Simulation summary

r²SCAN predicts that FrTcO₄ (space group I4₁/amd, no. 141) has a ⟨V_Bader⟩(Fr) of 40.1 Å3, a ⟨V_Bader⟩(Tc) of 11.8 Å3 and a ⟨V_Bader⟩(O) of 19.6 Å3.
In the lab, Co0.25Pt0.75 (Pm-3m) shows a saturation moment per atom of 0.61 μB. r²SCAN gives CoPt₃ (space group Cmmm, no. 65) a net magnetic moment μ of 0.77 μB per atom.
r²SCAN+rVV10 gives C₁₁H₉NO₄ (space group P2₁, no. 4) a G of 5.2 GPa, an E-modulus of 13.9 GPa, a Poisson coefficient of 0.34, a volumetric mass density of 1.56 g/cm3, a K of 13.7 GPa and a universal elastic anisotropy index of 6.2.
r²SCAN gives La₂IrSi (space group Amm2, no. 38) an average La Bader charge of 1.36 e, an average Ir Bader charge of -1.89 e and an average Si Bader charge of -0.82 e.
r²SCAN+rVV10 predicts that Ba2BiAlSe5 (space group Cmc21) has an a-axis hole effective mass of 0.83 m0, a hole effective mass along c of 1.1 m0 and a hole eff. mass (b direction) of 1.9 m0.
r²SCAN gives La₂Au₂In₃ (space group C2/m, no. 12) a ⟨V_Bader⟩(La) of 23.8 Å3, a ⟨V_Bader⟩(Au) of 28.1 Å3 and a ⟨V_Bader⟩(In) of 24.7 Å3.
r²SCAN predicts that Ba3Ga4 (space group Immm) has a V/N of 32.7 A^3/atom.
r²SCAN gives Ti₂CoNi (space group Amm2, no. 38) a net magnetic moment μ of 0.00 μB per atom.